[MACE-MPA-0 (machine-learned potential)] L10 FePt (P4/mmm): formation energy from the elements = -0.2 eV/atom [experimental value: formation enthalpy -45.9 kJ/mol (give or take 0.02)]
[SevenNet-l3i5+D3(BJ) (machine-learned potential)] Al2NP (Pmc21): formation energy from the elements = -0.9 eV/atom
[AM05] MgCdZnSe3 (P1) (remark: doubtful: it includes the strain energy of another functional's geometry): formation energy from the elements = -0.8 eV/atom
[OFR2] CaAg2TiS4 (I-4): formation energy from the elements = -1.1 eV/atom
[PET-OMat-S (machine-learned potential)] HfW2N (Cmmm): formation energy from the elements = -0.4 eV/atom
[r²SCAN] Ga2Al2PAs3 (Pmm2): formation energy from the elements = -0.6 eV/atom
[GGA-PBEsol] Sc2InYN4 (C2/m): formation energy from the elements = -1.4 eV/atom
[BEEF-vdW] Pd2AgSn2 (P-3m1): formation energy from the elements = -0.3 eV/atom
[r2SCAN+SOC] SrZn2 (I41/amd): formation energy from the elements = -0.2 eV/atom
[GGA-PBEsol] LaTlS2 (R-3m): formation energy from the elements = -1.5 eV/atom
[optB86b-vdW] Cd4Zn2Al (I4/mmm): formation energy from the elements = 0.1 eV/atom
[r2SCAN+rVV10] Zn2HfO4 (Fd-3m): formation energy from the elements = -2.4 eV/atom
[MACE-MPA-0+D3(BJ) (machine-learned potential)] KRb3Zn2Se4 (Cm): formation energy from the elements = -1.1 eV/atom
[r²SCAN] BeAg2GeO4 (I-4): formation energy from the elements = -1.5 eV/atom
[SevenNet-0 (machine-learned potential)] ZrNb3C2N2 (P3m1): formation energy from the elements = -0.6 eV/atom
[MACE-MPA-0 (machine-learned potential)] Y2HfO3 (I4/mmm): formation energy from the elements = -2.7 eV/atom